We ran GGA-PBEsol on Au3CdSn (P3m1) and found that its a-axis lattice constant is 4.581 Å, its c-axis length is 5.700 Å, its crystal density is 13.18 g/cm3, its mean nearest-neighbour distance is 2.774 Å, its distance from tin to the closest atom in its first coordination shell is 2.761 Å and its maximum first-shell bond length around tin is 3.308 Å.
We ran r²SCAN on marcasite-type RuP$_2$ (Pnnm) (+1% uniaxial strain along [100]) (remark: without LO-TO splitting) and found that its ω$_{max}$(Γ) is 503 1/cm.
When Ga$_3$AlO$_6$ (Cm) (-1.6% uniaxial strain along [010]) is calculated with GGA-PBE, the effective mass of electrons is 0.27 mₑ.
We ran GGA-PBEsol on ScAlP2 (R3m) and found that its orientationally averaged effective hole mass (harmonic average) is 0.575 mₑ.
When LiAgTaNbO$_6$ (R3) (on the lattice of NaLiTaNbO6) is calculated with HSE06@PBE, the calculated minimum direct band gap is 4.091 eV.
When YScInN$_3$ (P3m1) is calculated with LDA (remark: doubtful), the orientationally averaged effective hole mass (harmonic average) is 0.425 mₑ.
When TlI (Pm$\bar{3}$m) (on the lattice of CsI) is calculated with HSE06@PBE, the calculated minimum direct band gap is 2.881 eV. Experimentally, unstrained TlI (Cmcm) has a band gap of 2.79 eV.
When Pb$_2$ZrTiO$_6$ (Pmm2) (+3.6% biaxial strain in the (001) plane) is calculated with GGA-PBE, the a-axis lattice constant is 4.170 Å, the b is 8.257 Å, the c-axis length is 4.213 Å, the crystal density is 7.434 g/cm3, the mean nearest-neighbour distance is 2.062 Å and the distance from lead to the closest atom in its first coordination shell is 2.481 Å.
When Fe$_5$Co$_3$Mn$_2$ (P4/mmm) (on the lattice of Fe5Co3Pt2) is calculated with GGA-PBEsol, the electronic density of states near the Fermi level (within about 0.2 eV) is 0.874 states/eV per atom, the spin polarization near the Fermi level is -7.72 % and the largest atomic spin magnetic moment is 2.743 μ_B.
When Ge2InGaTe5 (P3m1) (+1.5% biaxial strain in the (0001) plane) is calculated with rev-vdW-DF2, the atomic volume is 28.6 Å^3/atom.
When GeSi3O8 (P321) is calculated with rigid-ion Morse (force field), the energy difference ΔE with respect to the P3 ordered configuration is -0.005 meV per atom.
When beta-SiBr$_4$ (-0.75% uniaxial strain along [001]) is calculated with r2SCAN+D3(BJ), the atomic volume is 33.3 Å^3/atom. Experimentally, unstrained SiBr4 (P21/c) has a volume of 33.91 Å³/atom (147 K, diffraction).
When MgHg4Se5 (I-4m2) is calculated with GGA-PBE, the formation energy from the elements is -0.41 eV atom⁻¹.
When HfTi2N3 (P2/m) is calculated with GGA-PBE, the electronic density of states near the Fermi level (within about 0.4 eV) is 0.417 states/eV per atom.
We ran GGA-PBEsol on Sc$_4$Ir$_2$InAl (Pmmm) (remark: doubtful: it includes the strain energy of another functional's geometry) and found that its formation energy from the elements is -0.72 eV atom⁻¹.
We ran r²SCAN on HfTiN (Pmn2$_1$) and found that its a-axis lattice constant is 3.139 Å, its b is 5.187 Å, its c-axis length is 5.092 Å, its crystal density is 9.630 g/cm3, its mean nearest-neighbour distance is 2.137 Å and its distance from nitrogen to the closest atom in its first coordination shell is 2.099 Å.
When Sn$_3$Si$_3$P$_8$ (P$\bar{6}$) (at 0.5 GPa) is calculated with GGA-PBEsol, the a-axis lattice constant is 10.12 Å, the c-axis length is 3.849 Å, the crystal density is 3.346 g/cm3, the mean nearest-neighbour distance is 2.329 Å, the distance from silicon to the closest atom in its first coordination shell is 2.235 Å and the maximum first-shell bond length around silicon is 2.302 Å.
We ran LDA on CoNi$_7$Si$_3$Ge (Pm) (+2.4% uniaxial strain along [001]) and found that its electronic density of states near the Fermi level (within about 0.4 eV) is 0.445 states/eV per atom.
When InP$_3$O$_9$ (Cc) is calculated with rSCAN, the calculated band-gap energy is 5.42 eV. Measurements on InP3O9 (phase not stated) find a band gap of 5.6 eV.
When InGaN$_2$ (Pmc2$_1$) is calculated with GFN1-xTB (tight binding), the atomic volume is 14.9 Å^3/atom.
We ran PBE0@PBE on ZnCdSn$_2$O$_6$ (Cm) and found that its calculated band-gap energy is 3.26 eV.
We ran GGA-PBEsol on PbSn4S5 (I4/mmm) (-1.5% biaxial strain in the (001) plane) and found that its ε$_{zz}$ (z normal to the (001) plane) is 0.307 %.
When Mg2In2O5 (P63/mmc) (-2% biaxial strain in the (11-20) plane) is calculated with r²SCAN, the E$_{strain}$ is 6.012 meV per atom and the average in-plane normal stress (+ tensile, − compressive) is -3.431 GPa.
When C15 CaPd$_2$ (Fd$\bar{3}$m) (at 4.5 GPa) is calculated with SevenNet-l3i5 (machine-learned potential) (remark: without LO-TO splitting), the ω$_{max}$(Γ) is 257 1/cm.
When Ca$_2$TiFeO$_6$ (P4/mmm) is calculated with PET-OMat-S (machine-learned potential), the atomic volume is 11.5 Å^3/atom.
When CdHgS$_2$ (R3m) (-0.5% uniaxial strain along [11-20]) is calculated with WC, the E$_{strain}$ is 0.095 meV per atom and the uniaxial stress (+ tensile, − compressive) is -0.243 GPa.
When AgTlI$_2$ (I4/mcm) (-1% biaxial strain in the (001) plane) is calculated with SevenNet-0 (machine-learned potential) (remark: without LO-TO splitting), the ω$_{max}$(Γ) is 106 1/cm.
We ran r²SCAN on SnGe4Pb (P21) and found that its ⟨d⟩ from the Pb site to its 4 NNs is 2.732 Å.
We ran PET-OMat-S (machine-learned potential) on rock-salt RbF and found that its atomic volume is 23.6 Å^3/atom. In experiments on it, the volume is 22.43 Å³/atom (diffraction).
When Rb4ZnPAs (R3m) (on the lattice of K4ZnPAs) is calculated with revPBE+D3(BJ), the calculated minimum direct band gap is 1.385 eV.
We ran GGA-PBEsol on Bi4NO4Br (C2/m) (-4.5% uniaxial strain along [010], other dimensions held) and found that its E$_{strain}$ is 18.72 meV per atom and its uniaxial stress (+ tensile, − compressive) is -7.398 GPa.
We ran r2SCAN+rVV10 on RbCuTaN$_2$ (P$\bar{4}$m2) and found that its electronic density of states near the Fermi level (within about 0.2 eV) is 0.560 states/eV per atom.